Calculated properties

PBEsol+SOC predicts that Ti3Ga2 (R-3m) has a theoretical band gap Eg of 0.00 eV.
HSE06 predicts that RuNiCaSi₂ (I4̄m2, #119) has a theoretical band gap Eg of 0.00 eV.
r2SCAN+SOC gives SrIrAl4Si2 (P4/mmm) (on the lattice of CaIrAl4Si2) a theoretical band gap Eg of 0.00 eV.
TPSS predicts that NaBrF2 (P63/mmc) (at 16 GPa) has a theoretical band gap Eg of 0.98 eV.
HISS predicts that LiMgCuSn (F-43m) (on the lattice of LiMgPtSn) has a theoretical band gap Eg of 0.00 eV.
HISS+SOC gives Ga₅AgSc₃ (P6̄2m, #189) a theoretical band gap Eg of 0.00 eV.
TASK predicts that TiNH (F4̄3m, #216) (lattice parameters set to ZrNH values) has a theoretical band gap Eg of 0.92 eV.
HSE06 gives CdMg2Se3 (Immm) a theoretical band gap Eg of 1.52 eV.
HISS gives IrLaScSr₂ (P4/mmm, #123) a theoretical band gap Eg of 0.00 eV.
HSE06 predicts that SnAlMo₄C₂ (P6̄m2, #187) has a theoretical band gap Eg of 0.00 eV.
HSE06 gives RuLiF₆ (P312, #149) a theoretical band gap Eg of 3.53 eV.
HISS gives TaGaO₄ (Cmmm, #65) a theoretical band gap Eg of 4.55 eV. Experiment gives TaGaO4 (P2/c) a band gap of 4.61 eV (powder, diffuse reflectance).
r2SCAN+D3(BJ) predicts that AsS₂ (C2/m, #12) has a theoretical band gap Eg of 1.05 eV.
rVV10 gives InSiS3 (P-31m) a theoretical band gap Eg of 0.89 eV.
MN15-L predicts that Sn₃CdPb₂Se₆ (C2/m, #12) has a theoretical band gap Eg of 0.49 eV.
r2SCAN predicts that Al₃P₂As (Imm2, #44) (+1.6% biaxial strain parallel to (001), zero out-of-plane strain) has a theoretical band gap Eg of 1.82 eV.